Computed values

Within hybrid DFT (HSE06), BaTeO3 (P21/m) is found to have a calculated energy gap of 3.89 eV. In experiments on it, the band gap is 3.7 eV (powder, diffuse reflectance).